DFT results

crystal	space group	case	theory	remark	result	experiment
NbAlO4	F-43m, cubic	-	SevenNet-0 (machine-learned potential)	-	longitudinal speed of sound in a polycrystal 7.331 km/s; transverse speed of sound in a polycrystal 2.923 km/s; elastic Debye temperature 339.7 K	-
ZnSr2Te2F2	P-4m2, tetragonal	+1.2% (100) biaxial strain	DD-RSH-CAM	-	calculated smallest direct gap 3.120 eV	-
CdTa2O6	C2/m	-	DFT-PBEsol	without LO-TO splitting	top optical phonon 833 cm-1	-
In2GaAlN4	P3m1	on the lattice of Sc2GaAlN4	HSE12s	-	calculated smallest direct gap 1.919 eV	-
ordered Al0.5In0.5VO4	C2/m, monoclinic	-	DFT-r2SCAN	-	density 4.241 g/cm³; mean distance to the nearest neighbour 1.760 Å; lattice constant a 8.279 Å; lattice constant b 5.598 Å; lattice constant c 6.280 Å; β of the conventional cell 90.11 °	-
CdSr5O6	C2/m, monoclinic	-	DFT-PBEsol	-	static permittivity 24	-
hexagonal WSi2	P6222	-	DFT-PBEsol	without LO-TO splitting	top optical phonon 420 cm-1	WSi2 (I4/mmm): highest zone-centre phonon 450 cm⁻¹ (film, Raman scattering)
MgTiAuLi	F-43m	-	DFT-PBEsol	-	energy of formation -0.3 eV/atom	-